Formula & Space group & Case & Functional & Remark & Result & experiment \\
\hline
SnS$_2$ & I4$_1$/amd & Se dopant on a S site, 1 out of 16 & HSE06 & - & calculated maximum gap around the Fermi energy 1.819 eV; calculated E$_{LUMO}$ − E$_{HOMO}$ 1.819 eV & undoped SnS2 (P-3m1): band gap = 2.2 eV (298 K, direct) \\
rock salt ScS & - & (1 1 0) surface, 5.5 Å slab & optB86b-vdW & doubtful: it includes the strain energy of another functional's geometry & surface energy 1.26 J/m² & - \\
HgPb2Sn & Cm & (010) surface, 5.1 Å film & PET-OMAD-S (machine-learned potential) & doubtful & surface energy 0.32 J/m² & - \\
wurtzite GaP & P6$_3$mc & (11$\bar{2}$0) surface, 15.3 Å slab & RPBE+D3 & doubtful: it includes the strain energy of another functional's geometry & surface energy 0.86 J/m² & GaP (F-43m): surface energy = 0.94 J/m² ((110) face, fracture energy, fracture experiments) \\
Ge$_7$Si & Pmn2$_1$ & Al dopant on a Si site, 1 out of 4 & AM05 & doubtful: it includes the strain energy of another functional's geometry & substitutional energy 0.28 eV & - \\
KCuS$_2$ & Cmcm & - & PET-MAD-S 1.6 (machine-learned potential) & without LO-TO splitting & highest Γ-point phonon frequency 397 cm-1 & - \\
B19 TiPt & - & (0 0 1) surface, 9.6 Å slab & r2SCAN & - & work function Φ 3.93 eV & - \\
Ba$_2$NbSnO$_6$ & P4/mmm & neutral O-site vacancy (next to 2 Sn), 30 atoms per supercell & PBE & - & mean density of states in a window of roughly ±0.4 eV centred on E$_F$ 0.073 states/eV per atom & - \\
CuAuTe & Cmcm & (010) surface, 17.7 Å film & LDA & doubtful: it includes the strain energy of another functional's geometry & surface energy 0.50 J/m² & - \\
Cd$_2$AsCl & P3m1 & - & MACE-MPA-0+D3(BJ) (machine-learned potential) & doubtful: it relaxed to a cell whose proportions differ from the given one's by over 8% & mean atomic volume 27.8 Å³ per atom & - \\
Ir$_2$Ni & - & (0001) slab, approx. thickness: 13 Å, orientation: {111} (parent cubic basis) & RPBE & - & magnetic moment 0.21 μB/atom & - \\
vacancy-ordered double perovskite Rb2SnBr6 & Fm-3m & - & PBE & - & ε$_∞$ (isotropic average) 3.268; directionally averaged long-wavelength refractive index 1.808; birefringence (n$_e$ − n$_o$) 0.000 & - \\
LiHS & Pmc2$_1$ & - & r2SCAN & - & lattice parameter a 6.081 Å; b-axis lattice constant 3.921 Å; c 7.834 Å & a = 6.149, b = 3.938, c = 7.834 Å (diffraction, on the paper's own axes) \\
rhombohedral cesium sodium chloride (CsNaCl₂) & R-3m & (11-20) surface, 11.1 Å film & HSE06@PBE & - & electron affinity 1.22 eV & - \\
CoAl & - & (100) slab, thickness ≈ 8 Å, indices referred to the ordered cell, Ga substituted for the outermost Al & PBE & - & average nearest-neighbour interatomic distance 2.446 Å; vertical height h between the lowest and highest atoms 7.091 Å; distance from a substituent to the closest unsubstituted atom of the slab 2.467 Å & - \\
WSnTe2Se2 & P-1 & - & PET-OMAD-S (machine-learned potential) & - & mean atomic volume 28.2 Å³ per atom & - \\
LiAsSe2 & Cc & (010) surface, 5.4 Å film & revPBE+D3(BJ) & - & electron affinity 4.18 eV & - \\
Na$_3$AgO & R$\bar{3}$m & Hg dopant on an Ag site, 1 out of 7 & PET-OMat-S+D3(BJ) (machine-learned potential) & - & substitutional energy -0.63 eV & - \\
Au$_3$In & I4/mmm & (1 0 0) surface, 6.2 Å slab & PBE & doubtful: it includes the strain energy of another functional's geometry & surface energy 0.69 J/m² & - \\
In$_2$Al$_2$P$_3$As & Pm & neutral antisite P on the As sublattice, 32 atoms per supercell & HSE06@PBE & doubtful: the k-points may have missed a band edge, or a crossing of bands & calculated maximum gap around the Fermi energy 1.900 eV; calculated E$_{LUMO}$ − E$_{HOMO}$ 1.900 eV & - \\
rhombohedral indium gallium aluminum oxide (InGaAl₂O₆) & R3 & neutral oxygen vacancy defect (4-fold site), 40-atom cell, from the pure elements & PBEsol+D3(BJ) & doubtful: it includes the strain energy of another functional's geometry & E$_f$ 4.93 eV & - \\
defect chalcopyrite CdAl$_2$Se$_4$ & - & - & LAK & - & calculated maximum gap around the Fermi energy 3.032 eV; calculated E$_{LUMO}$ − E$_{HOMO}$ 3.032 eV & band gap = 3.08 eV (13 K, optical energy gap) \\
WMoSi4 & C2/m & (100) surface, 8.1 Å film & PBE & - & mean density of states in a window of roughly ±0.2 eV centred on E$_F$ 0.542 states/eV per atom & - \\
Ni$_3$Sn$_3$Bi & Cm & (0 1 0) surface, 4.1 Å slab & r2SCAN & - & work function Φ 4.40 eV & - \\